TiS3 (Cmcm, orthorhombic), -0.75% isotropic strain within the (010) plane by GFN1-xTB (tight binding) (remark: doubtful: it relaxed to a cell whose proportions differ from the given one's by over 8%; without LO-TO splitting) → highest-frequency Γ mode without LO–TO splitting 471 cm⁻¹; vs observed: unstrained TiS3 (P21/m): highest zone-centre phonon = 559 cm⁻¹ (298 K, Ag mode, Raman)
Sr2AlNbO6 (I4/m, tetragonal), uniaxial strain ε = +1.2% along [110] by r2SCAN meta-GGA (remark: doubtful; without LO-TO splitting) → highest-frequency Γ mode without LO–TO splitting 844 cm⁻¹
Pb4Zr3O10 (I4/mmm, tetragonal) by r2SCAN meta-GGA (remark: without LO-TO splitting) → highest-frequency Γ mode without LO–TO splitting 734 cm⁻¹
ZnAlSbTe (R3m, rhombohedral), uniaxially strained by +2% along [1-100], zero transverse strain by r2SCAN meta-GGA (remark: without LO-TO splitting) → highest-frequency Γ mode without LO–TO splitting 313 cm⁻¹
Cd2Hg5Te7 (R3m, rhombohedral) by r2SCAN meta-GGA (remark: without LO-TO splitting) → highest-frequency Γ mode without LO–TO splitting 149 cm⁻¹
Pt3Pd3Ge2Si (P-6, hexagonal) by GGA-PBEsol (remark: without LO-TO splitting) → highest-frequency Γ mode without LO–TO splitting 367 cm⁻¹
NaScAg2Cl6 (R3, rhombohedral), -0.75% isotropic strain within the (0001) plane by r2SCAN meta-GGA (remark: without LO-TO splitting) → highest-frequency Γ mode without LO–TO splitting 286 cm⁻¹
Ni5Al3 (Cmmm, orthorhombic) by PET-OMAD-S (machine-learned potential) (remark: without LO-TO splitting) → highest-frequency Γ mode without LO–TO splitting 400 cm⁻¹
anticotunnite Li2O, +2.4% (001) biaxial strain, out-of-plane dimension fixed by GGA-PBEsol (remark: without LO-TO splitting) → highest-frequency Γ mode without LO–TO splitting 646 cm⁻¹; vs observed: unstrained Li2O (antifluorite, Fm-3m): highest zone-centre phonon = 520 cm⁻¹ (powder, Raman spectroscopy)
YIrAl2 (Cmcm, orthorhombic) by PET-OMat-S (machine-learned potential) (remark: without LO-TO splitting) → highest-frequency Γ mode without LO–TO splitting 344 cm⁻¹
WRh3 (I4/mmm, tetragonal), 5 GPa by HSE06 hybrid DFT (remark: without LO-TO splitting) → highest-frequency Γ mode without LO–TO splitting 221 cm⁻¹
Al2PAsO8 (Cmmm), +2.4% shear strain between [001] and [100] by PET-MAD-S 1.6 (machine-learned potential) (remark: without LO-TO splitting) → highest-frequency Γ mode without LO–TO splitting 886 cm⁻¹
černýite (Cu2CdSnS4), 6 GPa by HSE06 hybrid DFT (remark: without LO-TO splitting) → highest-frequency Γ mode without LO–TO splitting 390 cm⁻¹
SrMnCoP2 (I-4m2, tetragonal), in the unit cell of SrMnIrP2 by HSE06 hybrid DFT (remark: without LO-TO splitting) → highest-frequency Γ mode without LO–TO splitting 373 cm⁻¹
Sn5S4Se (R-3m, rhombohedral) by DFT-LDA (remark: without LO-TO splitting) → highest-frequency Γ mode without LO–TO splitting 226 cm⁻¹
CaZn2AlSi (Imm2, orthorhombic) by GGA-PBEsol (remark: without LO-TO splitting) → highest-frequency Γ mode without LO–TO splitting 372 cm⁻¹